Within PET-OMat-S (machine-learned potential), In4GaAsSb4 (#160) (pressurized to 3 GPa) is found to have a volume of 31.7 Å³ per atom. Within HSE, Ti3GaC (#63) is found to have a volume of 13.9 Å³ per atom. CuGa3P2Se2 (P-4m2) was studied in GGA-PBEsol, where its volume equals 20.8 Å³ per atom. famatinite Cu3SbS4 (ε_[100] = -2%, uniaxial) was studied in HSE, where its volume equals 19.6 Å³ per atom. In the lab, unstrained Cu3SbS4 (I-42m) shows a volume of 19.49 Å³/atom (diffraction).